Computed values

At the WC level, CdLa3O in Pm-3m (remark: without LO-TO splitting) shows a highest zone-center phonon frequency of 363 cm-1.
At the GGA-PBEsol level, PdSe2 in P21/c (remark: doubtful: the cell's symmetry or starting geometry may have kept it from a lower structure; without LO-TO splitting) shows a highest zone-center phonon frequency of 240 cm-1. When PdSe2 (orthorhombic puckered pentagonal layered, Pbca) is measured, the highest zone-centre phonon is 271.5 cm⁻¹ (300 K, Raman).
According to PET-OMat-S (machine-learned potential), V3Fe5 in R32 (remark: without LO-TO splitting) has a highest zone-center phonon frequency of 304 cm-1.
According to BLYP, BaLuO6I in P312 (remark: without LO-TO splitting) has a highest zone-center phonon frequency of 553 cm-1.
According to HSE, MoW3 in Immm (biaxial ε∥ = -1%, (010) plane) (remark: without LO-TO splitting) has a highest zone-center phonon frequency of 275 cm-1.
At the HSE level, NbPd2 in Immm (pressure: 6 GPa) (remark: without LO-TO splitting) shows a highest zone-center phonon frequency of 210 cm-1.
At the HSE06+D3 level, Zr2PtS6 in P-3m1 (ε_[1-100] = +1%, uniaxial) (remark: without LO-TO splitting) shows a highest zone-center phonon frequency of 370 cm-1.
According to PET-OMat-S+D3(BJ) (machine-learned potential), P2S3 in Pnma (remark: without LO-TO splitting) has a highest zone-center phonon frequency of 521 cm-1.
At the Stillinger-Weber (force field) level, HgZn7Se8 in P3m1 (remark: without LO-TO splitting) shows a highest zone-center phonon frequency of 334 cm-1.
At the PET-MAD-S 1.6 (machine-learned potential) level, stannite Cu2ZnGeTe4 (ε_[100] = -0.75%, uniaxial) (remark: without LO-TO splitting) shows a highest zone-center phonon frequency of 220 cm-1.
According to r²SCAN, CsLuO2 in R-3m (remark: without LO-TO splitting) has a highest zone-center phonon frequency of 482 cm-1.
According to DFT-LDA, LiSnAs in R-3m (remark: without LO-TO splitting) has a highest zone-center phonon frequency of 356 cm-1.
At the GGA-PBEsol level, Mg3ZnO4 in P-6m2 (pressure: 6 GPa) (remark: without LO-TO splitting) shows a highest zone-center phonon frequency of 594 cm-1.
At the r²SCAN level, Cd5Hg2S6Se in Imm2 (ε_[100] = +2%, uniaxial) (remark: without LO-TO splitting) shows a highest zone-center phonon frequency of 280 cm-1.
At the GGA-PBEsol level, Hg2Zn3S4Se in I-4m2 (remark: without LO-TO splitting) shows a highest zone-center phonon frequency of 308 cm-1.
According to HSE, CdTiSeO6 in P312 (lattice fixed to that of CdTiTeO6) (remark: without LO-TO splitting) has a highest zone-center phonon frequency of 684 cm-1.
According to MACE-MPA-0 (machine-learned potential), Ti3MoSi2 in Fmm2 (ε_[010] = +1%, uniaxial) (remark: without LO-TO splitting) has a highest zone-center phonon frequency of 343 cm-1.
According to HSE, NaRa2O6Cl in Fm-3m (remark: without LO-TO splitting) has a highest zone-center phonon frequency of 670 cm-1.
According to PET-OMAD-S (machine-learned potential), MgCd4Se5 in R3m (+2.4% biaxial strain in the (0001) plane, other dimensions held) (remark: without LO-TO splitting) has a highest zone-center phonon frequency of 274 cm-1.
At the HSE level, Sr3CaGa2 in P4/mmm (remark: without LO-TO splitting) shows a highest zone-center phonon frequency of 129 cm-1.
At the HSE level, Mo2P3 in P-6m2 (remark: without LO-TO splitting) shows a highest zone-center phonon frequency of 588 cm-1.
At the r²SCAN level, HfS in P63/mmc (remark: without LO-TO splitting) shows a highest zone-center phonon frequency of 315 cm-1.
At the GGA-PBEsol level, Ga3Al2PSb4 in R3m (remark: without LO-TO splitting) shows a highest zone-center phonon frequency of 340 cm-1.
At the r²SCAN level, Rh3Zn2Sb in P-3m1 (remark: without LO-TO splitting) shows a highest zone-center phonon frequency of 203 cm-1.